First-principles data

1. Cr2FeSrO8 in No. 164: DFT (r2SCAN) cell length a 5.405 Å, unit-cell parameter c 6.754 Å
2. Ni2PtFe3, slab model of the (110) surface, approximately 7 Å thick, indexed in the unit cell of the ordered structure: hybrid DFT (HSE06) DOS near EF (about ±0.2 eV) 0.309 states/eV per atom, spin polarization near the Fermi level -16.96 %, largest local magnetic moment (spin contribution) 3.418 μ_B
3. CuIrSc2 in No. 225, substitutional tungsten impurity at the scandium site (W(Sc)), site fraction 1/16: hybrid DFT (HSE06) DOS near EF (about ±0.4 eV) 0.492 states/eV per atom
4. RuLuNaH6 in No. 216, neutral helium interstitial (He(i)), 36-atom supercell: DFT (r2SCAN) largest displacement of a host atom 0.033 Å
5. ZnBe3TeS3 in No. 160: optPBE-vdW polycrystalline longitudinal sound velocity 6.078 km s⁻¹, polycrystalline transverse sound velocity 3.553 km s⁻¹, Debye temperature from elastic wave velocities 447.2 K
6. BiLaO3 in No. 14, (010) facet, 12.7 Å thick: HISS+SOC (remark: doubtful: the cells may differ in a second way, such as a distortion that only some of them made, so their differences needn't come from the stated change) theoretical minimum direct band gap 3.593 eV
7. Mo2ReSSe5 in Cm: HISS theoretical Eg 0.00 eV
8. O1-NiO2 in P-3m1, Ga substituting for Ni, 1 in 9: r²SCAN+D3(BJ) cell length a 2.797 Å, unit-cell parameter c 4.328 Å, doped-site bond distance d_avg, averaged over the 6 nearest neighbours 1.950 Å, relative change in volume per atom 0.099 %
9. Sn2BeMgAs4 in No. 82, (100) facet, 11.6 Å thick: hybrid DFT (HSE06) average nearest-neighbor distance 2.409 Å, height difference between the highest and lowest nuclei in the film 11.61 Å, minimum interatomic distance 2.242 Å
10. CdSbTe2Cl in No. 12: r²SCAN+SOC (remark: doubtful: it includes the strain energy of another functional's geometry) enthalpy of formation -0.51 eV per atom
11. Ti8N4O in No. 115, substitutional carbon impurity at the nitrogen site (C(N)) (site 2 of 3), site fraction 1/8: DFT (r2SCAN) substitution energy E_sub 1.74 eV
12. Pt6Mg5Ca in No. 65: hybrid DFT (HSE06) theoretical Eg 0.00 eV
13. TaYN2O in No. 26, (110) facet, 12.5 Å thick: TASK theoretical Eg 3.36 eV; vs experiment: bulk TaYN2O (alloy, Pnma): band gap = 2.1 eV (diffuse reflectance)
14. Lu4SiCCl4 in P2/m: SevenNet-l3i5+D3(BJ) (machine-learned potential) volume per atom 22.0 Å3/atom
15. TiNa2F6 in No. 162, neutral titanium on the sodium site (Ti(Na)), 27 atoms per supercell, pure elements as reference: DFT (r2SCAN) (remark: doubtful: the run may have ended in a false, metastable or unconverged electronic or spin state) defect formation energy 0.65 eV
16. MnTiSc2Si2 in No. 115, neutral hydrogen interstitial (H(i)), 24-atom supercell: PBEsol+DMFT maximum PM-phase persistent d-shell moment 1.017 μ_B, max. d-shell μ_inst 2.228 μ_B
17. Pb2CN2BrCl in Cm: PET-OMAD-S (machine-learned potential) polycrystalline transverse sound velocity 1.453 km s⁻¹, Debye temperature from elastic wave velocities 173.2 K
18. Sn3Ge2Si2 in No. 1, neutral germanium monovacancy (V(Ge)) (site 2 of 4), 28 atoms per supercell, pure elements as reference: DFT (LDA) (remark: doubtful: it includes the strain energy of another functional's geometry) defect formation energy 1.76 eV
19. VNbCu2O6 in No. 146: hybrid DFT (HSE06) (remark: doubtful: the cell and its end members may not have kept one structure) alloy formation enthalpy from the R-3 parent compounds CuVO3 and CuNbO3 9.734 meV/atom
20. Ag2TeI4 in No. 87, (100) facet, 12.0 Å thick: hybrid DFT (HSE06) theoretical minimum direct band gap 1.939 eV
21. In3Ti4 in No. 176, (10-10) facet, 13.8 Å thick: hybrid DFT (HSE06) DOS near EF (about ±0.2 eV) 0.616 states/eV per atom
22. CoRhZr4 in No. 97, neutral hydrogen interstitial (H(i)), 24 atoms per supercell, pure elements as reference: r²SCAN+SOC (remark: doubtful: it includes the strain energy of another functional's geometry) defect formation energy -0.79 eV
23. Zn7Ti3Sc3 in No. 160: hybrid DFT (HSE06) DOS near EF (about ±0.4 eV) 0.559 states/eV per atom, spin polarization near the Fermi level -17.94 %, largest local magnetic moment (spin contribution) 1.695 μ_B
24. MoNbN in No. 129, (110) facet, 8.7 Å thick: DFT-PBEsol E_vac − EF 3.93 eV